Simulation summary

With rev-vdW-DF2, we obtain for ordered SbGaS0.5Te2Se0.5 in Cm, #8 a density of states within about 0.4 eV of the Fermi energy of 0.253 states/eV per atom. With HISS, we obtain for Ru substituting for Al in B20 PtAl in P213 (1 in 16) a density of states within about 0.4 eV of the Fermi energy of 0.238 states/eV per atom. With BEEF-vdW, we obtain for magnesium metatitanate perovskite in Pnma, #62 an E_f of -2.95 eV atom⁻¹. In the lab, MgTiO3 (R-3) shows a formation enthalpy of -1570 kJ/mol, or -3.26 eV/atom (298 K, Kubaschewski's thermochemical tables). With AM05, we obtain for BaGa2B2O7 in R32, #155 a calculated VBM–CBM gap of 4.03 eV. With OFR2, we obtain for a Pd(Si) center in 1T-silicon ditelluride (sublattice concentration 1/9) a density of states within about 0.4 eV of the Fermi energy of 0.368 states/eV per atom. With GGA-PBEsol, we obtain for a Ge(S) center in CuAu-ordered copper indium sulfide (sublattice concentration 1/16) a substitutional energy of 2.33 eV. With HISS, we obtain for Zr3CAs in Cmcm, #63 a calculated VBM–CBM gap of 0.00 eV. Calculations on Mn5NiCo4 in P4/mmm, #123 with GGA-PBEsol yield a total magnetic moment per atom of 2.06 μB per atom.